Computed values

PBE run on Mn6NiGe4 in R-3m finished: volume = 13.5 Å³ per atom
PBEsol run on ordered Hf0.5Zr0.5O2 in C2/m, C2/m-type order, 25% pairs of dissimilar atoms finished: volume = 14.1 Å³ per atom
optB88-vdW run on ordered InAs0.5Sb0.5 in P3m1, external pressure of 3 GPa finished: volume = 31.4 Å³ per atom
PBE+U run on Ba2MnO3 in C2/c finished: volume = 18.5 Å³ per atom [measured: Ba2MnO3 (Cc): volume = 17.88 Å³/atom (diffraction)]
PET-MAD-S 1.6 (machine-learned potential) run on Ba2HfS4 in I4/mmm, (100)-plane biaxial strain: -1.5% finished: volume = 26.9 Å³ per atom
PET-OMAD-S (machine-learned potential) run on NbTaTi2Si4 in Pmmm finished: volume = 14.9 Å³ per atom
PBEsol run on Fe5Co4Pd in P4/m finished: volume = 11.4 Å³ per atom
PBEsol run on TiMoCN in R3m finished: volume = 9.8 Å³ per atom
GFN1-xTB (tight binding) run on ordered WS1.5Se0.5 in P-6m2 finished: volume = 17.4 Å³ per atom
SevenNet-l3i5 (machine-learned potential) run on SnSi2O6 in C222, at 10 GPa (remark: doubtful: it relaxed to a cell whose proportions differ from the given one's by over 8%) finished: volume = 13.0 Å³ per atom
MACE-MPA-0 (machine-learned potential) run on KLaZr2O6 in P4/mmm finished: volume = 14.5 Å³ per atom
PBE+U run on NaTi2Ni6O13 in R-3 finished: volume = 10.8 Å³ per atom